Simulation summary

* Ag5Cu in P4/mmm, #123: PET-OMat-S (machine-learned potential) VRH shear modulus G 21.30 GPa, VRH Young's modulus 59.33 GPa, elastic tensor component C11 127.2 GPa, elastic tensor component C12 59.89 GPa, elastic tensor component C13 88.39 GPa, elastic tensor component C33 100.4 GPa
* Lu3GeS2 in P-3m1, #164: PET-OMAD-S (machine-learned potential) softest optical mode frequency at q = 0 (negative if unstable) 65.44 1/cm
* Ni4Ag in Immm, #71: r²SCAN computed bandgap energy 0.00 eV
* SrTiSb in I4/mmm, #139: MACE-MPA-0 (machine-learned potential) (remark: without LO-TO splitting) highest optical phonon frequency at Γ 163 1/cm
* Mg2TiO4 in P-3m1, +4.5% shear strain between [1-100] and [0001]: r2SCAN+D3(BJ)-ATM (remark: without LO-TO splitting) highest optical phonon frequency at Γ 776 1/cm; vs measured: unstrained Mg2TiO4 (alloy, Fd-3m): highest zone-centre phonon = 728 cm⁻¹ (Raman spectroscopy)
* PdPbF6 in R-3, #148: r2SCAN+rVV10 computed bandgap energy 1.96 eV
* NaTlCaS2 in C2/m, #12: PET-OMAD-S+D3(BJ) (machine-learned potential) bulk modulus K 43 GPa
* InHCl in I4/mmm, #139: HSE (remark: without LO-TO splitting) highest optical phonon frequency at Γ 4384 1/cm
* Ga2TaAsO8 in Cmmm, #65, (010)-plane biaxial strain: -3.6%, cell clamped out of plane: EV93 direction-averaged optical dielectric constant 4.378, directionally averaged long-wavelength refractive index 2.092
* α-B, 7.5 GPa: GGA-PBEsol VRH shear modulus G 216.9 GPa, VRH Young's modulus 503.1 GPa, elastic tensor component C11 526.3 GPa, elastic tensor component C12 131.1 GPa, elastic tensor component C13 62.27 GPa; vs measured: B (phase not stated) at ambient pressure: shear modulus = 180 GPa (vapour-deposited filament with thin tungsten boride core, amorphous to extremely fine-grained), Young's modulus = 400 GPa (fiber)
* Hf3NbPd2 in P4mm, #99: HSE (remark: doubtful: it includes the strain energy of another functional's geometry) formation energy -0.47 eV per atom
* Ti2Rh2AsP in P-4m2, #115: r²SCAN (remark: doubtful) ε(0) 24.3
* MnSn in P213, on the lattice of MnGe: MS1 magnetic moment per atom 1.05 μB/atom
* MoRh2Al in P4/mmm, #123: GGA-PBEsol N(E) within ~0.2 eV of EF 0.377 states/eV per atom, Fermi-surface average of vF 5.237 10⁵ m/s, VRH shear modulus G 143.5 GPa, VRH Young's modulus 361.9 GPa, elastic tensor component C11 478.6 GPa, elastic tensor component C12 101.8 GPa
* V2CSb in P63/mmc: GGA-PBEsol elastic tensor component C33 256.0 GPa, elastic tensor component C44 51.53 GPa, VRH Poisson's ratio 0.341, polycrystalline longitudinal elastic wave velocity vl 5.714 km/s, transverse acoustic velocity vT in polycrystalline form 2.804 km/s, Debye characteristic temperature from elastic data 396.6 K
* TiPdAu in I4mm, #107, (110) plane strained biaxially by -0.5%: PET-OMAD-S (machine-learned potential) (remark: without LO-TO splitting) highest optical phonon frequency at Γ 220 1/cm